| Compound | Symmetry | Case | Theory | Remark | E_f [eV/atom] | observed |
|---|---|---|---|---|---|---|
| Hg2SSeTe2Zn2 | P3m1 | 1 + 1 superlattice | DFT-PBEsol | - | -0.32 | - |
| Al2GeSiY2 | C2/m | 2 + 2 superlattice | PET-OMAD-S (machine-learned potential) | - | -0.70 | - |
| TaNbN2 (tantalum niobium nitride) | P-6m2 | - | rSCAN | - | -1.39 | - |
| HfZrN2 (hafnium zirconium nitride) | P-6m2 | - | DFT-PBEsol | - | -1.89 | - |
| HfZrV4 intermetallic | Pmma | 2 + 2 superlattice | DFT-r2SCAN | - | 0.06 | - |
| W2SiGe | Pmm2 | - | PW91 | - | 0.12 | - |
| Co2SSe | P-6m2 | - | DFT-PBE | - | -0.18 | - |
| RbAgY2F8 | P2/m | 1 + 1 superlattice | DFT (LDA) | - | -3.71 | - |
| AlB2InSb4 | P-4m2 | 2 + 2 superlattice | PBE+D3(BJ) | - | 0.38 | - |
| Pb2CGe | R3m | - | optB88-vdW | doubtful: it includes the strain energy of another functional's geometry | 1.01 | - |
| AsGeMgP | I212121 | 1 + 1 superlattice | MACE-MPA-0 (machine-learned potential) | - | -0.29 | - |
| CsVBr3 (cesium vanadium bromide) | P63/mmc | - | DFT-PBEsol | not the ground state | -1.38 | - |
| B2NbO8Ta | I-4m2 | 1 + 1 superlattice | DFT-PBEsol | - | -2.75 | - |
| InGaSb2 | P3m1 | 2 + 2 superlattice | DFT-r2SCAN | - | -0.20 | - |
| MgCdTe2 (magnesium cadmium telluride) | P-4m2 | - | DFT-PBE | - | -0.66 | - |
| AlFe2 intermetallic | Fd-3m | - | DFT-PBE | doubtful: it includes the strain energy of another functional's geometry | -0.06 | - |
| Ta2NbN3 (tantalum niobium nitride) | P-6 | - | DFT-r2SCAN | doubtful: it includes the strain energy of another functional's geometry | -1.32 | - |
| AsGa2In2Sb3 | Pmm2 | - | DFT-PBE | - | -0.15 | - |
| HgZnSeS | R3m | 2 + 2 superlattice | PBEsol+D3 | - | -0.42 | - |
| paraelectric LiO3Ta | - | - | DFT-PBE | doubtful: it includes the strain energy of another functional's geometry | -2.69 | LiO3Ta (rhombohedral, R3c): formation enthalpy = -1416 kJ/mol (powder, 298 K, oxide melt solution calorimetry with thermochemical cycle) |
| TaNbC2 (tantalum niobium carbide) | P-6m2 | - | DFT-r2SCAN | doubtful: it includes the strain energy of another functional's geometry | -0.27 | - |
| AlAs2GaIn2Sb2 | Pm | 1 + 1 superlattice | PET-OMat-S (machine-learned potential) | - | -0.18 | - |
| CaPbCl4 (calcium lead chloride) | R-3m | 2 + 2 superlattice | DFT-PBEsol | - | -1.80 | - |
| S2Se2TiZr | P-3m1 | 2 + 2 superlattice | PBE+D3(BJ) | - | -1.39 | - |